Calculated properties

At the SCAN level, AlN (space group Fm-3m) shows a volume of 8.2 Å³ per atom. As measured, AlN (P63mc) has a volume of 10.43 Å³/atom (diffraction).